First-principles data

formula	symmetry	case	method	remark	calculated band gap [eV]	experiment
PdSc₂Si₂	-	slab cut parallel to the (100) plane, around 13 Å in thickness, indices relative to the ordered structure's axes, outermost Sc exchanged for Zr	HSE06	-	0.0	-
GaNb₂C	R3̄m, #166	-	HSE06	-	0.0	-
ZnRhY	-	slab cut parallel to the (101̄0) plane, around 12 Å in thickness, indices relative to the ordered structure's axes, outermost Rh exchanged for Pd	HSE06	-	0.0	-
Al₄Ir₂Cu	P4/mmm, #123	-	PBEsol	-	0.0	-
CuZnBa₄H₁₂	Cmmm, #65	-	PBEsol	doubtful: it relaxed to a cell whose proportions differ from the given one's by over 8%	0.0	-
Mg₆SeS₅	Pm, #6	-	AM05	-	3.2	-
ZrAg₂Cl₆ (0001) surface	R3̄, #148	t_film = 5.8 Å	PBEsol	-	2.2	-
Rh (001) surface	Fm3̄m, #225	t_film = 9.4 Å	optB88-vdW	-	0.0	bulk Rh (Fm-3m): band gap 0 eV (a metal, no gap)
Al₂Co₃Mg	-	slab cut parallel to the (110) plane, ~8 Å thick	LDA	-	0.0	-
AuPt₅V₄ (110) surface	P4/mmm, #123	t_film = 5.7 Å	PBEsol	-	0.0	-
Rh₄Sc₄Y₅ (101) surface	I4/m, #87	t_film = 11.8 Å	HISS	-	0.0	-
Bi₂Ba₄S	C2/m, #12	-	HSE06	-	0.8	-
ordered InSe₀.₇₅S₀.₂₅	P2/m, #10	-	HSE12s	-	1.4	-
Zr₄N₃ (100) surface	I4/mmm, #139	t_film = 4.5 Å	r2SCAN+D3(BJ)	-	0.0	-
CdAs₂ (110) surface	Pna2₁, #33	t_film = 9.9 Å	HSE06	-	1.6	bulk CdAs2 (I4122): band gap 1.0 eV (approximate value, crystalline)
Ga₅Al₇Cr₂Ti₂	I4̄2m, #121	-	TM	-	0.0	-
Ni₂W (101̄0) surface	P6/mmm, #191	t_film = 3.5 Å	AM05	-	0.0	-
Mg2SeI2	P-3m1	sheet, 1 layer	HSE06+D3	-	3.5	-
L12 MnNi3	Pm-3m	(311) surface, 4.2 Å film	r2SCAN	-	0.0	bulk MnNi3 (ordered fcc, Pm-3m): band gap 0 eV (metallic, no gap)
ZnTi₂Ge₃ (110) surface	Amm2, #38	t_film = 7.7 Å	BEEF-vdW	-	0.0	-
Cu₂NiLa (001) surface	P1̄, #2	t_film = 12.0 Å	PBEsol	-	0.0	-
In₆TeS₃Se₂	Cm, #8	free-standing 2D crystal, 2L	PBE0@PBE	-	2.4	-
Au₂Ba₈P (110) surface	C2/m, #12	t_film = 15.9 Å	HSE06	-	0.0	-
AuMgRbTe₂	Cmme, #67	-	PBEsol	-	1.9	-